crystal & symmetry & method & result & measured \\
\hline
cubic HfB₆ & #221 & DFT-r2SCAN & volume 9.3 Å³ per atom & - \\
Y3PS3 & R3c & DFT-r2SCAN & bulk modulus 72 GPa & - \\
orthorhombic NiIr₂Zn₅ & #55 & r²SCAN+rVV10 & volume 13.0 Å³ per atom & - \\
NaIO3 & Pc & r²SCAN+rVV10 & energy of formation -0.94 eV per atom & NaIO3 (Pnma): formation enthalpy = -481.79 kJ/mol, or -0.99868 eV/atom (298 K) \\
tetragonal LiCeMgAu & #129 & DFT-r2SCAN & density 6.55 g/cm³; energy above competing phases 129 meV/atom; cohesive energy 3.03 eV/atom; states at Fermi level 1.06 per eV per atom & - \\
TlCdO2Br & P21/m & r²SCANh & volume 19.9 Å³ per atom & - \\
AgF & P63/mmc & DFT-r2SCAN & computed band gap 0.24 eV & AgF (Fm-3m): band gap = 2.8 eV (4.8 K) \\
monoclinic Ni₉O₈F₂ & #12 & r²SCAN+U & largest atomic moment 1.72 μB; magnetisation 1.13 T & - \\